Benchmark for C8H9NO2S (P-1)

Volume. Measurements give 9.81 Å³/atom (200 K, diffraction). Calculations give 9.38 Å³/atom with r²SCAN+rVV10.